1. Fe3CoB4 in Pm: DFT (PBE) (remark: doubtful: it includes the strain energy of another functional's geometry) E_f -0.34 eV/atom
2. Co4GeSi3 in P21: DFT (PBE) mean atomic volume 11.3 Å³ per atom
3. Ti4NbN5 in C2/m, +0.75% biaxial strain in the (100) plane: GFN1-xTB (tight binding) mean atomic volume 8.6 Å³ per atom
4. Zr4Fe6AlSb in P-3m1, spins alternating (0001) planes: WC (remark: doubtful: it includes the strain energy of another functional's geometry) ΔE relative to the FM-initialized calculation 11.13 meV per Fe atom
5. příbramite (copper antimony diselenide) in Pnma, +3% biaxial strain in the (001) plane: DFT (r2SCAN) strain energy per atom 10.13 meV/atom, mean in-plane stress σ_∥ (positive = tensile) 2.154 GPa
6. double perovskite Ba2MnMoO6: PBE+U a-axis lattice constant 8.271 Å; vs expt.: a = 8.182 Å (rock-salt-ordered double perovskite)
7. Ge5SiN8 in F-43m, -3% biaxial strain in the (001) plane, other dimensions held: PET-OMat-S (machine-learned potential) strain energy per atom 31.75 meV/atom, mean in-plane stress σ_∥ (positive = tensile) -18.68 GPa
8. Mo3ReS8 in Imm2, +2% biaxial strain in the (010) plane: vdW-DF2 calculated band gap E_g 0.00 eV
9. BN (boron nitride) in P-6m2, -1% uniaxial strain along [11-20]: DFT-LDA (remark: without LO-TO splitting) top zone-centre optical mode 1449 cm^-1; vs expt.: unstrained BN (hexagonal, AA' stacking, P63/mmc): highest zone-centre phonon = 1367 cm⁻¹ (infrared spectroscopy)
10. CsLuC2O6 in C2/c, at 5 GPa: MS2 mean atomic volume 12.9 Å³ per atom
11. L10 NiFe, started as Cmmm: DFT (PBEsol) (remark: doubtful: it includes the strain energy of another functional's geometry) energy relative to the P4mm phase -24.73 meV/atom
12. Fe2PCl in P4mm, -1% uniaxial strain along [110]: r2SCAN+rVV10 magnetic moment per atom 1.29 Bohr magnetons per atom
13. Cu6Al5 in C2/c, +2% biaxial strain in the (001) plane: DFT (PBEsol) density of states N(E) averaged over approximately E_F ± 0.4 eV 0.336 states/eV per atom, strain energy per atom 4.682 meV/atom, mean in-plane stress σ_∥ (positive = tensile) 2.454 GPa
14. HfZrO4 (HZO) in P-4m2: DFT (r2SCAN) mean atomic volume 11.1 Å³ per atom
15. Ti2InN MAX phase, -1.5% uniaxial strain along [0001]: DFT (r2SCAN) mean atomic volume 14.2 Å³ per atom
16. cubic perovskite ScLaO3 in Pm-3m, on the lattice of ScInO3: SevenNet-0 (machine-learned potential) bulk modulus 161 GPa